First-principles data

Sr2RaSe3 in No. 164, +2% biaxial strain in (11-20), no Poisson relaxation | M05-2X | calculated E_g: 5.20 eV
Sc2S in No. 139 | HSE06 | N(E) within ~0.2 eV of E_F: 0.571 states/eV per atom
PbCdGeO4 in No. 26, lattice fixed to that of CdSnGeO4 | PBEsol (remark: without LO-TO splitting) | ω_max(Γ): 525 1/cm
AgYScAl in F-43m | r2SCAN | volume: 22.0 A^3/atom
TiPtAl in P63/mmc | r2SCAN-L | N(E) within ~0.2 eV of E_F: 0.670 states/eV per atom
Ag2PbS2 in No. 164 | r2SCAN | volume: 22.3 A^3/atom
Hf3Te in Pm-3m | MS0 | N(E) within ~0.2 eV of E_F: 0.945 states/eV per atom | average Fermi velocity: 3.936 10⁵ m/s
PtNO2F6 in No. 65 | r2SCAN+D3(BJ) | ΔH_f: -1.08 eV atom⁻¹
Ag8Pt in No. 139 | PBEsol | volume: 16.4 A^3/atom
NiIrW2 in No. 25 | r2SCAN+SOC | volume: 14.1 A^3/atom
Ni2Ta in No. 65 | HSE06 | volume: 12.8 A^3/atom; vs lab value: Ni2Ta (I4/mmm): volume 13.11 Å³/atom (diffraction)
CePdBi in P63/mmc, on the lattice of CePdSb | PBEsol+SOC | N(E) within ~0.2 eV of E_F: 2.758 states/eV per atom | max. atomic spin moment m_s: 0.794 Bohr magnetons | largest magnitude of the atomic orbital moment μ_L: 0.631 Bohr magnetons
AlSiP in No. 160, (11-20) in-plane biaxial strain of +1.5% | vdW-DF-cx | calculated E_g: 0.94 eV
Co2TiGe in No. 225 | LDA | total magnetic moment per atom: 0.37 μ_B/atom; vs lab value: saturation moment per atom 0.485 μB (L2_1)
ZrY4 in No. 87 | r2SCAN+D3(BJ)+SOC | ΔH_f: 0.11 eV atom⁻¹
Cd3SbClI2 in No. 6 | HSE12s | K_0: 17 GPa
Ga3AlP3Sb in R3m | HSE06 | calculated E_g: 1.17 eV
HRhS2 in Pmn21, +2% biaxial strain in the (010) plane | vdW-DF-cx | strain-induced change in total energy: 6.586 meV per atom | mean biaxial stress (tension positive): 3.404 GPa
Sn2PtS4Se2 in C2/m, +0.5% biaxial strain in the (100) plane | rVV10 (remark: without LO-TO splitting) | ω_max(Γ): 298 1/cm
ZnCo4Cr3 in No. 166 | PBEsol | C13: 134.0 GPa | C33: 430.9 GPa | C44: 80.28 GPa | max. atomic spin moment m_s: 1.350 Bohr magnetons | ν (Hill average): 0.329 | longitudinal sound speed in the polycrystalline material: 6.484 km s⁻¹
hexagonal GaPtMn | PBEsol | N(E) within ~0.2 eV of E_F: 0.568 states/eV per atom | degree of spin polarisation around E_F: -29.66 % | max. atomic spin moment m_s: 3.365 Bohr magnetons
CuAl2-type FeGe2, (110) in-plane biaxial strain of +1.6% | SevenNet-0 (machine-learned potential) (remark: without LO-TO splitting) | ω_max(Γ): 171 1/cm
Al2Mo in No. 123 | HSE06 | calculated E_g: 0.00 eV; vs lab value: Al2Mo (phase not stated): band gap 0 eV (metallic, no gap)
Mg2BaAs2O8 in No. 148 | PBEsol | ΔH_f: -2.19 eV atom⁻¹
HfAg2I6 in No. 148 | rVV10 | volume: 35.4 A^3/atom
InAu5 in No. 189 | r2SCAN | phonon-limited in-plane resistivity ρ_ab at room temperature: 10.84 uOhm cm | phonon resistivity ρ_ph parallel to c at room temperature: 7.427 uOhm cm | λ: 0.493 | mean free path of electrons at room temperature: 11.43 nm
Ag6Ca3SrGe2 in No. 160 | PBEsol (remark: doubtful: it relaxed to a cell whose proportions differ from the given one's by over 8%; without LO-TO splitting) | ω_max(Γ): 196 1/cm
CdLu2SiO6 in R-3 | sX-LDA | calculated lowest direct bandgap: 5.099 eV
Mo2Ag2Cu in I4mm, +1.6% uniaxial strain along [001] | HISS | volume: 15.3 A^3/atom
AgCo2Zr2 in No. 71 | PET-OMat-S (machine-learned potential) (remark: without LO-TO splitting) | ω_max(Γ): 264 1/cm
Sn4HfS4Se6 in P3m1, on the lattice of Sn4GeS4Se6 | GW (G0W0 from r2SCAN) | calculated E_g: 1.40 eV
Ag4ScZr3 in No. 107 | MACE-MPA-0 (machine-learned potential) | volume: 20.1 A^3/atom